vdW-DF-cx predicts that Si$_7$C (space group Amm2) has a calculated VBM–CBM gap of 0.0 eV. hybrid DFT (HSE06) gives Zn$_2$Mo (space group R$\bar{3}$m) a calculated VBM–CBM gap of 0.0 eV. HSE12s predicts that Zn$_4$PdSr (space group P$\bar{6}$m2) has a calculated VBM–CBM gap of 0.0 eV. HISS predicts that Al$_2$In$_3$As$_3$Sb$_2$ (space group R3m) has a calculated VBM–CBM gap of 0.5 eV. r²SCANh predicts that InAsO$_4$ (space group I4$_1$/a) has a calculated VBM–CBM gap of 3.3 eV. LDA+U predicts that Zn$_3$MgO$_4$ (space group P3m1) (+2.25% strain along the [0001] axis, no transverse cell relaxation) has a calculated VBM–CBM gap of 1.9 eV. Experiment gives Mg0.25Zn0.75O (alloy, wurtzite, P63mc) a band gap of 3.8 eV (film, 300 K, optical absorption). SCAN+rVV10 gives AlGa$_2$B$_3$N$_2$P$_4$ (space group Cm) (+1.5% biaxial strain parallel to (001), zero out-of-plane strain) a calculated VBM–CBM gap of 0.4 eV. DFT (r2SCAN) gives ZnSrO$_2$ (space group R$\bar{3}$m) (at 6 gigapascals) a calculated VBM–CBM gap of 3.0 eV. Experiment gives ZnSrO2 (Pnma) a band gap of 3.95 eV (nanostructure, optical absorption edge). hybrid DFT (HSE06) predicts that Li2BaSe2 (space group P-3m1) (on the lattice of Li2BaS2) has a calculated VBM–CBM gap of 3.3 eV. PBE0 predicts that TlYGeI$_6$ (space group P312) has a calculated VBM–CBM gap of 4.1 eV. vdW-DF-cx gives SnCl2 (space group C2/m) a calculated VBM–CBM gap of 2.0 eV. When SnCl2 (Pnma) is measured, the band gap is 3.9 eV. WC predicts that HgMg3S2Te2 (space group P3m1) has a calculated VBM–CBM gap of 0.7 eV. r²SCAN50 predicts that KH$_2$PO$_3$S (space group Cm) has a calculated VBM–CBM gap of 8.7 eV. optB88-vdW gives Ga$_3$In$_2$P$_5$ (space group I$\bar{4}$m2) a calculated VBM–CBM gap of 0.9 eV. In the lab, Ga0.6In0.4P (alloy, F-43m) shows an optical gap of 1.85 eV (approximate, 3.5-4 nm film made by ion implantation on GaP(111), optical absorption). HISS+SOC gives HgCd$_3$STe$_3$ (space group P3m1) a calculated VBM–CBM gap of 0.6 eV. MS-PBEl predicts that fluorite-type LaH$_2$ (+3% biaxial strain parallel to (110), zero out-of-plane strain) has a calculated VBM–CBM gap of 0.0 eV. As measured, unstrained LaH2 (Fm-3m) has a band gap of 0 eV (a metal, no gap). hybrid DFT (HSE06) gives In5SnSb3Te (space group P1) a calculated VBM–CBM gap of 0.3 eV. DFT-PBEsol gives Pd$_8$Te (space group I4/mmm) a calculated VBM–CBM gap of 0.0 eV. HISS gives Ga4Sb3P (space group P-43m) a calculated VBM–CBM gap of 0.8 eV. DFT (r2SCAN) predicts that Lu$_2$LiO$_3$H (space group Immm) (constrained to the LiLa$_2$O$_3$H lattice) has a calculated VBM–CBM gap of 2.1 eV. N12-SX gives ZnV2O6 (space group C2) (+5.4% shear strain between [010] and [001]) a calculated VBM–CBM gap of 4.0 eV. In experiments on unstrained ZnV2O6 (C2/m), the band gap is 2.09 eV (powder, diffuse reflectance). DFT (r2SCAN) gives AlGaInAs$_3$ (space group P3m1) (uniaxially strained by +1.5% along [0001]) a calculated VBM–CBM gap of 0.5 eV. hybrid DFT (HSE06) gives Ga2AsSb (space group P3m1) a calculated VBM–CBM gap of 0.2 eV. When GaAs0.5Sb0.5 (alloy, F-43m) is measured, the band gap is 0.81 eV. HISS+SOC gives W$_2$TaTi (space group F$\bar{4}$3m) a calculated VBM–CBM gap of 0.0 eV. HISS gives VP$_2$ (space group C2/m) (constrained to the WP$_2$ lattice) a calculated VBM–CBM gap of 0.0 eV. rVV10 gives Ti2Ge (space group I4/mcm) a calculated VBM–CBM gap of 0.0 eV. hybrid DFT (HSE06) predicts that Hg$_2$Pb$_3$S$_3$Te$_2$ (space group R3m) has a calculated VBM–CBM gap of 0.5 eV. HSE06+D3(BJ) predicts that CuCl3 (space group C2/m) (-1.2% uniaxial strain along [001]) has a calculated VBM–CBM gap of 1.6 eV. DFT (r2SCAN) gives In$_2$HgZnF$_{10}$ (space group P$\bar{1}$) a calculated VBM–CBM gap of 2.9 eV. hybrid DFT (HSE06) gives Al$_2$GaAs$_3$ (space group P3m1) (+2.4% biaxial strain parallel to (11$\bar{2}$0), zero out-of-plane strain) a calculated VBM–CBM gap of 1.6 eV. TASK predicts that zinc-blende SiGe (space group F-43m) has a calculated VBM–CBM gap of 1.1 eV. In experiments on Si0.5Ge0.5 (alloy, amorphous), the optical gap is 1.45 eV (film, hydrogenated a-Si,Ge:H, about 50 at.% Ge, glow discharge, Tauc plot). N12-SX gives Na2PbSnCl6 (space group R3) a calculated VBM–CBM gap of 4.4 eV.